First-principles data

monoclinic HgP$_{4}$ (#14), neutral phosphorus-on-mercury antisite, supercell of 40 atoms by r2SCAN+D3(BJ)-ATM -> total spin moment m$_{s}$ of the cell 1 μ_B, highest spin moment of any atom 0.202 μ_B
La3Y3TaNbO14 (P1) by DFT (r2SCAN) (remark: doubtful) -> conduction-band effective mass 1.63 mₑ
mohite (Cu$_{2}$S$_{3}$Sn), (010) surface plane, t$_{film}$ = 17.4 Å by DFT (PBE) -> electron affinity 4.89 eV
Cs2CdHgF6 (Fm-3m) by DFT (PBE) -> volume 19.6 Å³ per atom
orthorhombic Ti2Pt2AlAs (#31), As_Al^0, 24 atoms/cell by DFT (PBE) (remark: doubtful: the average over energy may be far from the value at the Fermi level itself, and can even change the other way) -> electronic DOS in a window of about ±0.4 eV centered on the Fermi energy 0.577 states/eV per atom
monoclinic AlAsGaIn$_{4}$P$_{5}$ (#8) by DFT (PBE) -> directional harmonic mean hole mass ⟨1/m$_{h}$*⟩⁻¹ 0.138 mₑ, formation energy referenced to the Cm phases of In$_{4}$GaAlAs$_{6}$ and In$_{4}$GaAlP$_{6}$ 7.441 meV/atom
orthorhombic CoMnNi$_{2}$(110) (#47), t$_{film}$ = 8.1 Å by DFT (PBEsol) (remark: not the ground state; doubtful) -> surface energy σ 1.95 J m⁻²
tetragonal AsCuMg (#129) by RPBE -> electronic DOS in a window of about ±0.2 eV centered on the Fermi energy 0.060 states/eV per atom
trigonal GaSe$_{3}$Y (#156) by DFT (LDA) -> volume 25.1 Å³ per atom
monoclinic PtSe$_{2}$Te$_{2}$Ti (#6) by r2SCAN+rVV10 -> electronic DOS in a window of about ±0.4 eV centered on the Fermi energy 0.259 states/eV per atom
trigonal C$_{6}$Si$_{5}$Sn (#156), neutral silicon vacancy defect (site 2 of 5), supercell of 36 atoms by DFT (PBE) (remark: doubtful: the moment doesn't fit the electron count, so bands are partly filled on this k-mesh) -> total spin moment m$_{s}$ of the cell 1.681 μ_B, highest spin moment of any atom 0.285 μ_B
cubic Cd$_{3}$Cu$_{3}$P$_{4}$ (#215) by DFT (LDA) -> electronic DOS in a window of about ±0.4 eV centered on the Fermi energy 0.448 states/eV per atom
AlInO3 (R3c) by MACE-MPA-0+D3(BJ) (machine-learned potential) -> K$_{0}$ 173 GPa
L12 TiPd3 (Pm-3m), (111) surface, 8.9 Å film by DFT (PBE) -> E$_{vac}$ − E$_{F}$ 4.97 eV
trigonal SSe$_{7}$W$_{4}$ (#156), neutral sulfur self-interstitial, supercell of 36 atoms by GFN1-xTB (tight binding) -> calculated width of the largest electronic gap close to E$_{F}$ 0.596 eV, calculated energy gap between occupied and unoccupied states 0.596 eV
4H-Ge(0001), H-capped slab of thickness 6.6 Å by PBEsol+D3(BJ)+SOC -> electron affinity 3.92 eV
rhombohedral B$_{2}$O$_{6}$ScY (#148), neutral boron vacancy defect, supercell of 40 atoms by DFT (PBEsol) -> total spin moment m$_{s}$ of the cell 2.999 μ_B, highest spin moment of any atom 0.500 μ_B
cubic CNb (#216) by rSCAN -> electronic DOS in a window of about ±0.2 eV centered on the Fermi energy 0.442 states/eV per atom, mean magnitude of the group velocity on the Fermi surface 5.838 10⁵ m/s
C40 MoSi$_{2}$(0001), t$_{film}$ = 6.6 Å by DFT (PBE) -> ⟨d$_{NN}$⟩ 2.526 angstrom, slab thickness between the outermost nuclei 4.478 angstrom, shortest nearest-neighbor distance 2.467 angstrom
Fe (Fm-3m), (001) surface, 6.8 Å film by MACE-MPA-0 (machine-learned potential) -> surface energy σ 2.27 J m⁻²; vs expt.: Fe (phase not stated): mean surface energy 2 J/m² (solid, at elevated temperature)
chalcopyrite As$_{2}$MgSi(110) (#122), t$_{film}$ = 8.4 Å by DFT (PBE) -> calculated minimum direct band gap 0.888 eV; vs expt.: bulk As2MgSi (I-42d): band gap 1.83 eV
orthorhombic Ag$_{2}$S (#63), chlorine atom occupying a sulfur lattice site, (001)-oriented, in-plane biaxial strain of -2.4%, 1 of 8 sites doped by PBE+D3(BJ) (remark: doubtful: it includes the strain energy of another functional's geometry) -> substitution energy 1.29 eV
NiSi2 (Fm-3m), Mn substituting for Ni, 1 in 8 by DFT (r2SCAN) -> electronic DOS in a window of about ±0.4 eV centered on the Fermi energy 0.206 states/eV per atom
trigonal S$_{3}$SeTaW (#156), tellurium atom occupying a selenium lattice site (next to 3 W), on 1 of 6 sublattice sites by rev-vdW-DF2 -> substitution energy 0.83 eV
trigonal Ge$_{2}$Sn (#164), bismuth atom occupying a tin lattice site, on 1 of 8 sublattice sites by revTPSS -> electronic DOS in a window of about ±0.4 eV centered on the Fermi energy 0.214 states/eV per atom
monoclinic PtS$_{3}$Se$_{3}$Sn$_{2}$ (#8) by DFT (r2SCAN) -> directional harmonic mean hole mass ⟨1/m$_{h}$*⟩⁻¹ 0.665 mₑ
orthorhombic Mo$_{2}$Si$_{6}$W (#21) by PET-OMAD-S+D3(BJ) (machine-learned potential) -> volume 12.8 Å³ per atom
hexagonal AgNi(11-20) (#187), t$_{film}$ = 5.5 Å by DFT (PBE) (remark: doubtful) -> spin polarization ratio near the Fermi energy -67.86 %
SiCO4 (P2), neutral O vacancy (site 2 of 6), 36-atom cell, from the pure elements by DFT (r2SCAN) (remark: doubtful: it includes the strain energy of another functional's geometry) -> defect formation enthalpy ΔH$_{f}$ 4.75 eV
MoCrSiGe (P21), (001) surface, 14.5 Å film by DFT (PBE) -> surface energy σ 2.19 J m⁻²
orthorhombic Ir$_{3}$Pt (#65) by DFT (PBE) -> cell length a 5.498 angstrom, length of lattice vector b 7.784 angstrom, unit-cell parameter c 2.762 angstrom
trigonal Al$_{2}$GaP$_{3}$(11-20) (#156), t$_{film}$ = 7.7 Å by DFT (PBEsol) -> surface energy σ 0.94 J m⁻²